Pt-Cu compound PtCu3 [No. 65] / DFT (PBEsol) (remark: without LO-TO splitting) / highest Γ-point phonon frequency: 262 cm-1
B4P2AsSb [No. 156] / PET-OMat-S (machine-learned potential) (remark: without LO-TO splitting) / highest Γ-point phonon frequency: 750 cm-1
Ga5P3Se3 [No. 25] / r2SCAN meta-GGA (remark: without LO-TO splitting) / highest Γ-point phonon frequency: 387 cm-1
WC-type tantalum arsenide / DFT (PBEsol) (remark: without LO-TO splitting) / highest Γ-point phonon frequency: 250 cm-1; vs lab value: TaAs (non-centrosymmetric body-centred tetragonal, I41md): highest zone-centre phonon 260.9 cm⁻¹ (single crystal, 300 K, polarized Raman scattering)
In3NPSb [No. 156] / PET-MAD-S 1.6 (machine-learned potential) (remark: without LO-TO splitting) / highest Γ-point phonon frequency: 497 cm-1
N2S3O2 [C2/c], at 2 GPa / rVV10 (remark: without LO-TO splitting) / highest Γ-point phonon frequency: 1125 cm-1
InAl3AsSb3 [R3m], on the lattice of InAl3PSb3 / r2SCAN meta-GGA (remark: without LO-TO splitting) / highest Γ-point phonon frequency: 367 cm-1
BaCuGe3 [I4mm], on the lattice of BaAuGe3 / MACE-MPA-0 (machine-learned potential) (remark: without LO-TO splitting) / highest Γ-point phonon frequency: 150 cm-1
aluminum telluride (Al2Te3) [No. 9], under 0.5 GPa / DFT (PBEsol) (remark: without LO-TO splitting) / highest Γ-point phonon frequency: 355 cm-1
beryllium zinc mercury sulfide (Be2ZnHgS4) [No. 111], +1% (001) biaxial strain, out-of-plane dimension fixed / PET-OMAD-S (machine-learned potential) (remark: without LO-TO splitting) / highest Γ-point phonon frequency: 530 cm-1
Y-Co-Ga compound YCo4Ga [No. 216], uniaxial [001] strain of -3%, laterally clamped / HSE06 hybrid DFT (remark: without LO-TO splitting) / highest Γ-point phonon frequency: 320 cm-1
L12 MnNi3 [Pm-3m], -2% uniaxial strain along [110] / DFT (PBEsol) (remark: without LO-TO splitting) / highest Γ-point phonon frequency: 313 cm-1
tin zirconium iodide (SnZrI6) [No. 148] / HSEsol (remark: without LO-TO splitting) / highest Γ-point phonon frequency: 167 cm-1
magnesium cadmium mercury sulfide (MgCd3Hg2S6) [No. 156] / r2SCAN meta-GGA (remark: without LO-TO splitting) / highest Γ-point phonon frequency: 365 cm-1
AgIn3As2S2 [No. 115], under 3 GPa / HSE06 hybrid DFT (remark: without LO-TO splitting) / highest Γ-point phonon frequency: 308 cm-1
bismuth niobate (BiNbO4) [No. 60] / PET-OMat-S (machine-learned potential) (remark: without LO-TO splitting) / highest Γ-point phonon frequency: 735 cm-1; vs lab value: BiNbO4 (Pnna): highest zone-centre phonon 894 cm⁻¹ (powder, Raman scattering at room temperature)
In3BN4 [No. 215] / GFN1-xTB (tight binding) (remark: without LO-TO splitting) / highest Γ-point phonon frequency: 661 cm-1
ZrSi3CGe3 [No. 38] / DFT (PBEsol) (remark: without LO-TO splitting) / highest Γ-point phonon frequency: 766 cm-1
LiTlGeF6 [No. 149] / HSE06 hybrid DFT (remark: without LO-TO splitting) / highest Γ-point phonon frequency: 612 cm-1
titanium gallium boride (TiGaB) [No. 187], +1% (0001) biaxial strain, out-of-plane dimension fixed / MACE-MPA-0 (machine-learned potential) (remark: without LO-TO splitting) / highest Γ-point phonon frequency: 600 cm-1
dimanganese nitride (Mn2N) [No. 194], under 4 GPa / HSE06 hybrid DFT (remark: without LO-TO splitting) / highest Γ-point phonon frequency: 642 cm-1
Zr-Rh-Zn compound Zr2RhZn [No. 225] / optPBE-vdW (remark: without LO-TO splitting) / highest Γ-point phonon frequency: 175 cm-1
Hf2TiGeO8 [No. 35] / DFT (PBEsol) (remark: without LO-TO splitting) / highest Γ-point phonon frequency: 798 cm-1
Au2SbTe [No. 38] / MACE-MPA-0 (machine-learned potential) (remark: without LO-TO splitting) / highest Γ-point phonon frequency: 137 cm-1
Mg-Hf-Pt-Zn compound MgHfPtZn [No. 216] / DFT (PBEsol) (remark: without LO-TO splitting) / highest Γ-point phonon frequency: 271 cm-1
mercury zinc telluride (Hg3ZnTe4) [No. 6], uniaxial [100] strain of -3.6%, laterally clamped / PET-MAD-S 1.6+D3(BJ) (machine-learned potential) (remark: without LO-TO splitting) / highest Γ-point phonon frequency: 193 cm-1
SrZn5 [P6/mmm] / r2SCAN meta-GGA (remark: without LO-TO splitting) / highest Γ-point phonon frequency: 214 cm-1
Sn2CSi5 [No. 35] / PET-OMAD-S (machine-learned potential) (remark: without LO-TO splitting) / highest Γ-point phonon frequency: 582 cm-1
Ca-Li compound CaLi [No. 221] / DFT (PBEsol) (remark: without LO-TO splitting) / highest Γ-point phonon frequency: 263 cm-1
rubidium tantalum arsenide (RbTaAs2) [No. 122], constrained to the KTaAs2 lattice / PET-MAD-S 1.6 (machine-learned potential) (remark: without LO-TO splitting) / highest Γ-point phonon frequency: 340 cm-1
AgHg2InSe3S [No. 8] / PET-OMat-S+D3(BJ) (machine-learned potential) (remark: without LO-TO splitting) / highest Γ-point phonon frequency: 283 cm-1
Ag2SnGeBr6 [No. 146], ε_[0001] = -4.5%, uniaxial / DFT (PBEsol) (remark: without LO-TO splitting) / highest Γ-point phonon frequency: 167 cm-1